Calculated properties

When unstrained Co3O4 (Fd-3m) is measured, the volume is 9.37 Å³/atom (diffraction). CHGNet 0.3.0 (machine-learned potential) gives spinel cobaltosic oxide (biaxially strained by +3% in the (001) plane) an atomic volume of 10 Å³/atom.
In experiments on unstrained Re2La3O10 (C2/m), the volume is 13.31 Å³/atom (diffraction). DFT (PBE) predicts that Re$_2$La$_3$O$_{10}$ in #12 (biaxially strained by -1.5% in the (001) plane) has an atomic volume of 14 Å³/atom.
PET-OMat-S (machine-learned potential) gives Ti$_3$ZrSi$_3$Ge in #6 (biaxially strained by +1.2% in the (001) plane) an atomic volume of 16 Å³/atom.
DFT (PBEsol) gives Al$_3$CuIrMo$_3$ in #156 (biaxially strained by +2% in the (0001) plane) an atomic volume of 16 Å³/atom.
PET-MAD-S 1.6 (machine-learned potential) gives In$_3$Sc$_2$YN$_6$ in #12 (biaxially strained by +1% in the (010) plane) an atomic volume of 13 Å³/atom.
PET-OMat-S (machine-learned potential) gives AlIn$_2$N$_3$ in #119 an atomic volume of 14 Å³/atom.
PBE+U predicts that InCuC$_2$O$_6$ in #148 has an atomic volume of 11 Å³/atom.
GFN1-xTB (tight binding) gives AlGa$_3$As$_4$ in #8 (biaxially strained by -1% in the (001) plane) an atomic volume of 23 Å³/atom.
PBE+D3(BJ) predicts that WNbS$_4$ in #8 (biaxially strained by +1% in the (100) plane) has an atomic volume of 18 Å³/atom.
DFT (PBEsol) predicts that AlBN2 in Cm (+4.5% uniaxial strain along [010]) has an atomic volume of 9 Å³/atom.
CHGNet 0.3.0 (machine-learned potential) predicts that ZnAl in #51 has an atomic volume of 16 Å³/atom.
DFT (PBEsol) gives B3AlN4 in P-43m an atomic volume of 7 Å³/atom.
PBE+D3(BJ) predicts that CdZnS2 in P3m1 (-3.6% uniaxial strain along [1-100]) has an atomic volume of 22 Å³/atom.
PET-OMAD-S (machine-learned potential) gives InAl in #74 an atomic volume of 21 Å³/atom.
In the lab, unstrained Si3N4 (P31c) shows a volume of 10.49 Å³/atom (diffraction). MACE-MPA-0 (machine-learned potential) predicts that alpha-trisilicon tetranitride (biaxially strained by -2.4% in the (0001) plane) has an atomic volume of 10 Å³/atom.
PET-OMAD-S (machine-learned potential) predicts that SnAuZnLi in #216 (pressurized to 1.5 GPa) has an atomic volume of 17 Å³/atom.
DFT (PBE) gives ZrTaF6 in I4/mmm an atomic volume of 18 Å³/atom.
In experiments on unstrained CuI (F-43m), the volume is 27.74 Å³/atom (diffraction). r2SCAN+D3(BJ) gives CuI in P3m1 (+1% biaxial strain in the (0001) plane) an atomic volume of 26 Å³/atom.
PET-OMat-S (machine-learned potential) gives MoNb$_4$CN$_4$ in #160 an atomic volume of 11 Å³/atom.
DFT (PBE) predicts that TiHfSrBaO$_6$ in #8 (+1% uniaxial strain parallel to [001]) has an atomic volume of 14 Å³/atom.
PET-OMAD-S (machine-learned potential) gives Hf2ZrBC2 in P3m1 (+1% uniaxial strain along [0001]) an atomic volume of 13 Å³/atom.
r2SCAN meta-GGA predicts that Mo$_2$W$_3$N$_5$ in #8 (biaxially strained by +1% in the (100) plane) has an atomic volume of 10 Å³/atom.
DFT-LDA gives zincblende tin monocarbide an atomic volume of 16 Å³/atom.
PBE+U gives CrLi$_6$Na$_2$O$_6$ in #185 an atomic volume of 11 Å³/atom.
DFT (PBEsol) predicts that Cu$_2$Ga in #139 has an atomic volume of 12 Å³/atom.
GFN1-xTB (tight binding) gives MoSSe in #156 (biaxially strained by -0.75% in the (0001) plane) (remark: doubtful: it relaxed to a cell whose proportions differ from the given one's by over 8%) an atomic volume of 19 Å³/atom.
LAK predicts that γ-molybdenum monocarbide has an atomic volume of 11 Å³/atom.
DFT (PBE) gives CuPt-ordered InAlP2 in R3m an atomic volume of 23 Å³/atom.
Experimentally, InAu2Y (Fm-3m) has a volume of 20.58 Å³/atom (diffraction). r2SCAN meta-GGA gives Heusler InAu$_2$Y in #225 an atomic volume of 21 Å³/atom.
DFT (PBE) gives La2MoSbS2 in P-4m2 an atomic volume of 25 Å³/atom.
LAK gives YNiGa3 in Cmmm an atomic volume of 19 Å³/atom.
PET-OMat-S (machine-learned potential) predicts that NiPtGeSi in #26 (biaxially strained by +1% in the (001) plane) has an atomic volume of 15 Å³/atom.